DFT results

According to PBEsol, Al5Nb3 in Pmmm, No. 47 (remark: without LO-TO splitting) has an ω_max(Γ) of 363 cm-1.
At the EAM (force field) level, Au5Ta in C2/m, No. 12 (at 6 GPa) (remark: doubtful: it relaxed to a cell whose proportions differ from the given one's by over 8%; without LO-TO splitting) shows an ω_max(Γ) of 138 cm-1.
According to HSE06, LaAuZn2Ga in I-4m2 (remark: without LO-TO splitting) has an ω_max(Γ) of 204 cm-1.
According to r2SCAN, Zn2Au2Pd in R-3m, No. 166 (-0.5% biaxial strain in the (0001) plane) (remark: without LO-TO splitting) has an ω_max(Γ) of 184 cm-1.
At the PET-OMAD-S (machine-learned potential) level, Sc2Te3 in C2/c (remark: without LO-TO splitting) shows an ω_max(Γ) of 250 cm-1.
According to PBEsol, Zn2Au4YLa5 in I4mm, No. 107 (remark: without LO-TO splitting) has an ω_max(Γ) of 148 cm-1.
At the LDA level, OsSi2 in P4/mmm, No. 123 (remark: without LO-TO splitting) shows an ω_max(Γ) of 581 cm-1.
At the SevenNet-0+D3(BJ) (machine-learned potential) level, InAcSrO4 in I4mm, No. 107 (remark: without LO-TO splitting) shows an ω_max(Γ) of 664 cm-1.
According to r2SCAN, NbC in P-6m2 (remark: without LO-TO splitting) has an ω_max(Γ) of 500 cm-1. In the lab, NbC (Fm-3m) shows a zone-centre TO phonon of 17 THz (zone-centre optical mode, TO and LO not distinguished).
At the PBEsol level, PdTiZr in I4mm, No. 107 (remark: without LO-TO splitting) shows an ω_max(Γ) of 269 cm-1.
According to SevenNet-l3i5 (machine-learned potential), TaMo2SiC4 in P3m1 (remark: doubtful: it relaxed to a cell whose proportions differ from the given one's by over 8%; without LO-TO splitting) has an ω_max(Γ) of 806 cm-1.
At the PET-OMAD-S (machine-learned potential) level, BiMo3 in Pm-3n, No. 223 (remark: without LO-TO splitting) shows an ω_max(Γ) of 222 cm-1.
At the MACE-MPA-0 (machine-learned potential) level, Ga2InBSb4 in Pm, No. 6 (+2% biaxial strain in the (001) plane) (remark: without LO-TO splitting) shows an ω_max(Γ) of 411 cm-1.
At the PBEsol level, C in Fd-3m, No. 227 (+1.2% uniaxial strain along [111]) (remark: without LO-TO splitting) shows an ω_max(Γ) of 1307 cm-1. In experiments on unstrained C (diamond, Fd-3m), the highest zone-centre phonon is 1332 cm⁻¹ (single crystal, T2g, Raman).
At the r2SCAN+rVV10 level, hexagonal MoTe2 (remark: without LO-TO splitting) shows an ω_max(Γ) of 293 cm-1. When it is measured, the highest zone-centre phonon is 290 cm⁻¹ (micro-Raman).
According to r2SCAN, TiTa2Nb2 in C2/m (remark: without LO-TO splitting) has an ω_max(Γ) of 189 cm-1.
According to r2SCAN, B2AsP in P-4m2, No. 115 (remark: without LO-TO splitting) has an ω_max(Γ) of 767 cm-1.
According to rVV10, Al3Ga5TeSe7 in P3m1, No. 156 (-0.75% biaxial strain in the (0001) plane) (remark: without LO-TO splitting) has an ω_max(Γ) of 437 cm-1.
According to PBEsol, TaPO5 in P4/nmm (remark: without LO-TO splitting) has an ω_max(Γ) of 1159 cm-1.
According to PBEsol, Al2Ca2SrAs4 in C2/m, No. 12 (remark: without LO-TO splitting) has an ω_max(Γ) of 370 cm-1.
At the HSE06 level, Zr6AgIn in Pm-3 (remark: without LO-TO splitting) shows an ω_max(Γ) of 251 cm-1.
At the r2SCAN level, MnFeAl2 in P4/mmm (+2% biaxial strain in the (100) plane, other dimensions held) (remark: without LO-TO splitting) shows an ω_max(Γ) of 350 cm-1.
At the HSE06 level, Cu2Sb-type AlMnGe in P4/nmm, No. 129 (at 10 GPa) (remark: doubtful; without LO-TO splitting) shows an ω_max(Γ) of 376 cm-1.
According to MACE-MPA-0 (machine-learned potential), AlCa2Ba in P4/mmm, No. 123 (remark: without LO-TO splitting) has an ω_max(Γ) of 188 cm-1.
According to PBEsol, zinc-blende GaSb (remark: without LO-TO splitting) has an ω_max(Γ) of 220 cm-1. When it is measured, the highest zone-centre phonon is 225.6 cm⁻¹ (zinc blende, Raman scattering).
According to PBEsol, PdPtCo2Si2 in P4mm, No. 99 (+2.25% uniaxial strain along [110], other dimensions held) (remark: without LO-TO splitting) has an ω_max(Γ) of 422 cm-1.
According to PBEsol, Mg2CaSe3 in Immm, No. 71 (remark: without LO-TO splitting) has an ω_max(Γ) of 250 cm-1.
According to MACE-MPA-0 (machine-learned potential), Heusler AlCo2Nb in Fm-3m, No. 225 (remark: without LO-TO splitting) has an ω_max(Γ) of 322 cm-1.
At the PBEsol level, Sn2Cs2Cl5I in Amm2, No. 38 (-1% biaxial strain in the (001) plane) (remark: without LO-TO splitting) shows an ω_max(Γ) of 230 cm-1.
According to PET-OMAD-S+D3(BJ) (machine-learned potential), Mg2Ba3As4 in C2/m, No. 12 (at 4.5 GPa) (remark: without LO-TO splitting) has an ω_max(Γ) of 303 cm-1.
According to HSEsol, BaPdZnIn in R3m (remark: without LO-TO splitting) has an ω_max(Γ) of 182 cm-1.
According to PBEsol, L12 ZrRh3 in Pm-3m (+1.2% biaxial strain in the (111) plane) (remark: without LO-TO splitting) has an ω_max(Γ) of 210 cm-1.